Calculated properties

- CuAu2Zn3 intermetallic (space group P4/mmm, No. 123): DFT (PBEsol) volume per atom 14 Å³/atom
- calcite-type ScBO3: DFT-LDA volume per atom 10 Å³/atom [observed: volume 9.93 Å³/atom (diffraction)]